Calculated properties

r2SCAN+SOC run on NbZrAg (I4mm) finished: average volume per atom = 19.2 Å^3/atom
PET-MAD-S 1.6 (machine-learned potential) run on ScIn2AlN4 (R-3m) finished: average volume per atom = 11.1 Å^3/atom
r²SCAN run on InAl3AsP3 (R3m) finished: average volume per atom = 22.4 Å^3/atom
GGA-PBEsol run on YAlPAs (P3m1) finished: average volume per atom = 26.4 Å^3/atom
HSE run on NbV2Al3 (C2/m) finished: average volume per atom = 14.9 Å^3/atom
HSE run on HfRuNiAl (F-43m) finished: average volume per atom = 14.5 Å^3/atom
DFT-LDA run on NbMo5 (Cmmm) finished: average volume per atom = 15.4 Å^3/atom
PET-OMat-S (machine-learned potential) run on NiCu2Al3 (P-3m1) finished: average volume per atom = 12.7 Å^3/atom
r²SCAN run on BaCuAs2 (Cmcm), -0.5% equibiaxial strain in (001) finished: average volume per atom = 22.7 Å^3/atom
OFR2 run on SrAg4Sb2 (R-3m) finished: average volume per atom = 22.8 Å^3/atom [observed: volume 23.19 Å³/atom (295 K, diffraction)]
EAM (force field) run on Ta4Cu3 (P6/mmm) finished: average volume per atom = 15.4 Å^3/atom
LAK run on B19 VPt (Pmma) finished: average volume per atom = 14.4 Å^3/atom [observed: VPt (P4/mmm): volume 14.08 Å³/atom (diffraction)]
DFT-LDA run on CrNb (Pm-3m) finished: average volume per atom = 14.1 Å^3/atom
GGA-PBEsol run on Sn3Si7 (I-4m2), at 1 GPa finished: average volume per atom = 23.4 Å^3/atom
r2SCAN+D3(BJ) run on Ag2GeS2Te (Imm2) finished: average volume per atom = 24.8 Å^3/atom
r²SCAN run on CdHg3ZnS5 (R3m), at 2 GPa finished: average volume per atom = 23.8 Å^3/atom
r²SCAN run on Ga3AlP2As2 (Pmm2), at 1 GPa finished: average volume per atom = 21.3 Å^3/atom
optPBE-vdW run on ZrSnO4 (C2/m) finished: average volume per atom = 15.0 Å^3/atom
r²SCAN run on Cd3Be2SeTe4 (I-4m2) finished: average volume per atom = 28.5 Å^3/atom
MACE-MPA-0 (machine-learned potential) run on Zn3S2Se (Immm) finished: average volume per atom = 17.5 Å^3/atom
r²SCAN run on TiCuPt (P63/mmc) finished: average volume per atom = 14.6 Å^3/atom
GGA-PBEsol run on Ba2HfS2Se2 (I4/mmm) finished: average volume per atom = 27.8 Å^3/atom
GGA-PBEsol run on TaTiW2 (Fm-3m) finished: average volume per atom = 16.1 Å^3/atom
MACE-MPA-0 (machine-learned potential) run on AlZr2Sn (I4/mmm) finished: average volume per atom = 20.9 Å^3/atom
SevenNet-l3i5 (machine-learned potential) run on Ti3C2Ge MAX phase finished: average volume per atom = 12.4 Å^3/atom
HSE run on Mg2Sc2Ni (I4/mmm) finished: average volume per atom = 20.1 Å^3/atom
WC run on TaPd2Zn (P4/mmm) finished: average volume per atom = 14.9 Å^3/atom
CAM-B3LYP run on CsRb2PF6 (R3) finished: average volume per atom = 21.9 Å^3/atom
GGA-PBEsol run on Ta2Ni4AlGe5 (I4/mmm) finished: average volume per atom = 13.6 Å^3/atom
r2SCAN+rVV10 run on YNi4Ga (Cmmm) finished: average volume per atom = 13.6 Å^3/atom
r²SCAN run on PbZn2HgSe2Te2 (Cm) finished: average volume per atom = 29.9 Å^3/atom
SevenNet-0 (machine-learned potential) run on Ba2CaH6 (P-3m1) finished: average volume per atom = 16.6 Å^3/atom